DFT (LDA) run on hexagonal molybdenum phosphide finished: density of states within about 0.2 eV of the Fermi level = 0.410 states/eV per atom, mean Fermi velocity = 5.995 10⁵ m/s
PET-OMAD-S (machine-learned potential) run on t-tellurium finished: volume = 31.8 Å³/atom; vs measured: volume = 34.00 Å³/atom (diffraction)
rVV10 run on ReLi2Cl6 [R-3] (remark: not the ground state) finished: net magnetic moment = 0.33 μB/atom
DFT (r2SCAN) run on CuCdNiF6 [P-31c, #163] finished: largest spin moment on one atom = 1.770 μB
PET-OMAD-S (machine-learned potential) run on GaAlSb2 [Ima2] finished: longitudinal speed of sound in a polycrystal = 4.164 km/s, transverse speed of sound in a polycrystal = 2.378 km/s, elastic Debye temperature = 256.6 K
DFT (LDA) run on HfTa2C3 [Immm, #71] finished: volume = 11.1 Å³/atom
PET-MAD-S 1.6 (machine-learned potential) run on Ga3Al3PSb5 [P3m1, #156] finished: shear modulus (Hill average) = 31.93 GPa, Young's modulus (Hill average) = 80.19 GPa, elastic constant C11 = 101.0 GPa, elastic constant C12 = 34.06 GPa, elastic constant C13 = 26.56 GPa, elastic constant C33 = 116.6 GPa
Stillinger-Weber (force field) run on Hg4SSeTe2 [P3m1, #156] finished: volume = 29.9 Å³/atom
MACE-MPA-0 (machine-learned potential) run on PdCo5Al6 [C2/m, #12] finished: bulk modulus = 182 GPa
MACE-MPA-0 (machine-learned potential) run on Si2GeO6 [C2, #5], -0.8% biaxial strain in the (010) plane (remark: without LO-TO splitting) finished: highest zone-center phonon frequency = 1082 cm-1
SevenNet-l3i5 (machine-learned potential) run on CeNi2SiGe [I4mm], +2.25% shear strain between [001] and [110] finished: energy relative to the unstrained cell = 1.253 meV/atom, shear stress = 1.106 GPa
DFT-PBEsol run on PdPtCl4 [Pc, #7] finished: bulk modulus = 9 GPa
DFT-PBEsol run on Mo2ReS5Se, freestanding sheet, +1% uniaxial strain along a shortest lattice vector finished: density of states within about 0.2 eV of the Fermi level = 0.461 states/eV per atom, energy relative to the unstrained cell = 0.626 meV/atom, uniaxial stress, positive in tension = 0.943 N/m
DFT (LDA) run on SrMgGe [F-43m, #216] finished: bulk modulus = 42 GPa
PET-OMAD-S (machine-learned potential) run on Hf2Ti3SiCN3 [Imm2, #44], at 6 GPa finished: volume = 12.0 Å³/atom
DFT-PBE run on Ag2CuAl2 [Immm, #71], +1% biaxial strain in the (001) plane finished: calculated band gap = 0.00 eV